Calculated properties

orthorhombic Mg1 P1 Pt1 (space group Pmc2₁)
functional: r2SCAN
lattice constant a: 3.935 Å
lattice constant b: 8.259 Å
lattice constant c: 6.287 Å

wurtzite magnesium telluride, substitutional calcium on the magnesium site (Ca_Mg), 1 of 18 replaced
functional: r2SCAN
lattice constant a: 4.601 Å
lattice constant c: 7.478 Å
mean distance from the doped site to its 4 nearest neighbours: 3.023 Å
change in volume per atom: 1.645 %

orthorhombic As2 Ga4 N1 P1 (space group Amm2), substitutional tellurium on the arsenic site (Te_As), 1 of 8 replaced
functional: r2SCAN
lattice constant a: 3.808 Å
lattice constant b: 7.571 Å
lattice constant c: 10.75 Å
mean distance from the doped site to its 4 nearest neighbours: 2.635 Å
change in volume per atom: 2.092 %

chalcopyrite copper gallium ditelluride (space group I-42d)
functional: r2SCAN
lattice constant a: 6.037 Å
lattice constant c: 12.00 Å
experimental value: a = 5.994, c = 11.91 Å

La2YLu3O9 (space group P3m1)
functional: HSE06
lattice constant a: 3.713 Å
lattice constant c: 17.70 Å

orthorhombic Cd1 Cu2 Se2 Sn1 Te2 (space group Fmm2), substitutional silver on the copper site (Ag_Cu), 1 of 8 replaced
functional: r2SCAN
lattice constant a: 8.589 Å
lattice constant b: 8.643 Å
lattice constant c: 11.96 Å
mean distance from the doped site to its 4 nearest neighbours: 2.695 Å
change in volume per atom: 1.526 %

monoclinic Ga1 O3 Y1 (space group C2/c), substitutional chlorine on the oxygen site (Cl_O) (site 1 of 3), 1 of 24 replaced
functional: HSE06
lattice constant a: 10.03 Å
lattice constant b: 9.727 Å
lattice constant c: 5.741 Å
mean distance from the doped site to its nearest neighbour: 2.536 Å
change in volume per atom: 2.634 %

FrAu3Se2 (space group P-3m1)
functional: r2SCAN
lattice constant a: 6.481 Å
lattice constant c: 5.333 Å

tetragonal dizinc titanate, substitutional scandium on the titanium site (Sc_Ti), 1 of 4 replaced
functional: r2SCAN
lattice constant a: 5.998 Å
lattice constant c: 8.478 Å
mean distance from the doped site to its 6 nearest neighbours: 2.090 Å
change in volume per atom: 1.116 %

monoclinic Mg1 Ni3 (space group C2/m)
functional: r2SCAN
lattice constant a: 8.192 Å
lattice constant b: 4.730 Å
lattice constant c: 8.260 Å

monoclinic As4 In6 N1 P1 (space group C2), substitutional cadmium on the indium site (Cd_In) (site 3 of 3), 1 of 24 replaced
functional: r2SCAN
lattice constant a: 5.904 Å
lattice constant b: 17.52 Å
lattice constant c: 5.887 Å
mean distance from the doped site to its nearest neighbour: 2.276 Å
change in volume per atom: -0.125 %

tetragonal Au1 Cr1 Pd2 (space group P4/mmm)
functional: r2SCAN
lattice constant a: 4.002 Å
lattice constant c: 3.855 Å
density: 12.42 g/cm³
mean distance to the nearest neighbour: 2.778 Å
mean distance from Au to its 12 nearest neighbours: 2.795 Å

tetragonal Cu1 Sb1 Sr2 (space group I4/mmm)
functional: r2SCAN
lattice constant a: 5.556 Å
lattice constant c: 7.825 Å
density: 4.958 g/cm³
mean distance to the nearest neighbour: 3.398 Å
mean distance from Sr to its 8 nearest neighbours: 3.398 Å

orthorhombic Ta4 W3 (space group Fmmm)
functional: r2SCAN
lattice constant a: 4.558 Å
lattice constant b: 4.559 Å
lattice constant c: 22.96 Å
density: 17.75 g/cm³
mean distance to the nearest neighbour: 2.780 Å
mean distance from Ta to its 14 nearest neighbours: 3.006 Å

Ga1 Ir2 W1, slab model of the (110) surface, thickness t ≈ 10 Å
functional: PBEsol
lattice constant a: 3.982 Å
lattice constant b: 7.185 Å
mean distance to the nearest neighbour: 2.589 Å
height between the outermost atoms: 8.784 Å

Sr2Pt3AuGa4 (space group C222), Ge substituting for Ga (site 1 of 3), 1 in 12
functional: r2SCAN
lattice constant a: 6.342 Å
lattice constant b: 6.421 Å
lattice constant c: 9.923 Å
mean distance from the doped site to its 4 nearest neighbours: 2.544 Å
change in volume per atom: -0.094 %

tetragonal Au4 Cu1 (space group I4/m)
functional: PBEsol
lattice constant a: 6.416 Å
lattice constant c: 3.890 Å
density: 17.66 g/cm³
mean distance to the nearest neighbour: 2.782 Å
shortest distance between two atoms: 2.782 Å

hexagonal Mg2 Mo3 O8 (space group P6₃mc), substitutional tellurium on the molybdenum site (Te_Mo), 1 of 6 replaced
functional: r2SCAN
remark: doubtful: this method may have relaxed the cell to another structure than the given one
lattice constant a: 5.903 Å
lattice constant c: 10.43 Å
mean distance from the doped site to its 6 nearest neighbours: 2.187 Å
change in volume per atom: 4.488 %

MgLi3 (space group Pm-3m)
functional: PBEsol
lattice constant a: 4.301 Å

Cd5HgS4Te2 (space group P1), As substituting for S (site 3 of 4), 1 in 16
functional: r2SCAN
lattice constant a: 4.296 Å
lattice constant b: 7.526 Å
lattice constant c: 11.45 Å
mean distance from the doped site to its 4 nearest neighbours: 2.576 Å
change in volume per atom: 0.227 %

tetragonal Ag2 As1 In1 Te4 (space group I-4), substitutional phosphorus on the arsenic site (P_As), 1 of 4 replaced
functional: r2SCAN
lattice constant a: 6.558 Å
lattice constant c: 12.55 Å
mean distance from the doped site to its 4 nearest neighbours: 2.728 Å
change in volume per atom: -0.558 %

TiSnS4 (space group P-3m1), Al substituting for Ti, 25% Al
functional: r2SCAN+D3(BJ)
lattice constant a: 3.556 Å
lattice constant c: 22.97 Å
mean distance from the doped site to its 6 nearest neighbours: 2.400 Å
change in volume per atom: -0.829 %

orthorhombic Mn1 Ru1 V6 (space group Amm2)
functional: r2SCAN
lattice constant a: 4.168 Å
lattice constant b: 5.917 Å
lattice constant c: 8.279 Å

monoclinic Cd2 Mg1 O5 Zn2 (space group Cm), substitutional gallium on the zinc site (Ga_Zn) (site 2 of 2), 1 of 6 replaced
functional: r2SCAN
lattice constant a: 11.11 Å
lattice constant b: 3.330 Å
lattice constant c: 8.327 Å
mean distance from the doped site to its 4 nearest neighbours: 1.875 Å
change in volume per atom: 0.308 %

CaCu5-type NdPt₅, substitutional scandium on the neodymium site (Sc_Nd), 1 of 6 replaced
functional: PBEsol
lattice constant a: 5.316 Å
lattice constant c: 4.381 Å
mean distance from the doped site to its 18 nearest neighbours: 3.289 Å
change in volume per atom: -0.689 %

Ga2SeS, sheet
functional: r2SCAN
lattice constant a: 3.682 Å
lattice constant b: 6.368 Å
height between the outermost atoms: 4.822 Å

NiAs-type titanium(II) selenide (space group P6₃/mmc), substitutional scandium on the titanium site (Sc_Ti), 1 of 18 replaced
functional: r2SCAN
lattice constant a: 3.443 Å
lattice constant c: 6.754 Å
mean distance from the doped site to its 6 nearest neighbours: 2.653 Å
change in volume per atom: 1.080 %

tetragonal Co1 Ga1 Pd1 Ti1 (space group I-4m2), substitutional zinc on the gallium site (Zn_Ga), 1 of 8 replaced
functional: r2SCAN
lattice constant a: 3.893 Å
lattice constant c: 7.071 Å
mean distance from the doped site to its 12 nearest neighbours: 2.668 Å
change in volume per atom: -0.177 %

FeSi2 (space group P4/mmm), Ti substituting for Si, 1 in 16
functional: r2SCAN
lattice constant a: 2.686 Å
lattice constant c: 5.180 Å
mean distance from the doped site to its 5 nearest neighbours: 2.457 Å
change in volume per atom: 1.931 %

monoclinic Al7 Ga5 (space group C2/m)
functional: r2SCAN
lattice constant a: 14.74 Å
lattice constant b: 2.834 Å
lattice constant c: 10.76 Å

rhombohedral Ca2 In3 Rh1 (space group R-3m), substitutional strontium on the calcium site (Sr_Ca), 1 of 8 replaced
functional: r2SCAN
lattice constant a: 5.934 Å
lattice constant c: 13.89 Å
mean distance from the doped site to its 16 nearest neighbours: 3.495 Å
change in volume per atom: 1.117 %

orthorhombic Al1 C1 Ta2 (space group Cmcm)
functional: r2SCAN
lattice constant a: 3.079 Å
lattice constant b: 5.325 Å
lattice constant c: 13.93 Å
density: 11.66 g/cm³
mean distance to the nearest neighbour: 2.341 Å
mean distance from Ta to its 3 nearest neighbours: 2.176 Å
experimental value: Al1 C1 Ta2 (P63/mmc): density = 11.82 g/cm³